Computed values

Compound & Symmetry & Case & Theory & Result & experiment \\
\hline
D022-TiGa3 & I4/mmm & +0.5% biaxial strain in the (001) plane & DFT-PBEsol & a-axis length 3.764 Å; cell parameter along the c axis 8.655 Å; crystallographic density D_x 6.962 g cm⁻³; mean NN distance 2.662 Å; smallest first-neighbour distance of gallium 2.662 Å; d_max from Ga to its first coordination shell 2.868 Å & unstrained TiGa3 (D022, I4/mmm): a = 3.789, c = 8.734 Å \\
ZrPtGe & F-43m, #216 & - & SCAN & theoretical energy band gap 1.46 eV & - \\
AgInSe2 & R-3m & - & DFT-PBEsol & atomic volume 21.7 Å³ per atom & AgInSe2 (I-42d): volume = 27.00 Å³/atom (diffraction) \\
B2PSb & R3m, #160 & +3% biaxial strain in the (0001) plane, other dimensions held & revPBE+D3(BJ)+SOC & elastic strain energy 24.84 meV atom⁻¹; ⟨σ_∥⟩ (tension positive) 8.678 GPa & - \\